## rock-salt PbTe
PBEsol results
volume per atom: 33.4 Å^3/atom
experiment: volume = 29.18 Å³/atom (diffraction)

## 4H-Ag (space group P6<sub>3</sub>/mmc), started as P63/mmc
SCC-DFTB (tight binding) results
volume per atom: 19.3 Å^3/atom
experiment: volume = 18.04 Å³/atom (diffraction)